DFT results

According to DFT-HSE06, LaAcO2F2 in P-4m2 has a theoretical min. direct gap of 6.14 eV and a theoretical band-gap energy (incl. SOC) of 5.91 eV.

According to DFT-HSE06, Ba2CdCl6 in P-62m has a theoretical min. direct gap of 4.38 eV.

According to r²SCAN+rVV10, K2WSe4 in Pnma has a theoretical min. direct gap of 1.38 eV.

According to DFT-HSE06, MgHg2MnTe4 in I-42m has a theoretical min. direct gap of 1.39 eV.

According to DFT-HSE06, BaPbTi2O6 in I4mm has a theoretical min. direct gap of 3.64 eV.

At the DFT-HSE06 level, BaCuP in P213 shows a theoretical min. direct gap of 1.73 eV.

At the DFT-HSE06 level, BaAu2GeSe4 in P-421c shows a theoretical min. direct gap of 2.42 eV.

At the r²SCAN+rVV10 level, Na3PO4 in Pnma shows a theoretical min. direct gap of 4.45 eV.

At the DFT-HSE06 level, InGa3O6 in R3 shows a theoretical min. direct gap of 4.11 eV, a calculated density of 6.76 g/cm³ and an energy relative to the most stable decomposition products of 52 meV/atom. When In0.5Ga1.5O3 (alloy, monoclinic beta-Ga2O3 type (dominant), C2/m) is measured, the band gap is 4.55 eV (film).

At the DFT-HSE06 level, SCl4 in P-1 shows a theoretical min. direct gap of 2.32 eV.

According to DFT-HSE06, As2Te2Se in R-3m has a theoretical min. direct gap of 0.78 eV.

According to DFT-r2SCAN, ZnAl3HfN5 in P3m1 has a theoretical min. direct gap of 3.11 eV.

At the DFT-HSE06 level, CoGaO3 in R3c shows a theoretical min. direct gap of 3.53 eV.

At the DFT-HSE06 level, pyrochlore La2Sn2O7 shows a theoretical min. direct gap of 4.40 eV and a theoretical band-gap energy (incl. SOC) of 4.39 eV. As measured, it has a band gap of 4.5 eV (pyrochlore).

At the DFT-HSE06 level, AuI in P42/ncm shows a theoretical min. direct gap of 2.61 eV.

At the DFT-HSE06 level, PbBi2Po2Te2 in R-3m shows a theoretical min. direct gap of 0.60 eV.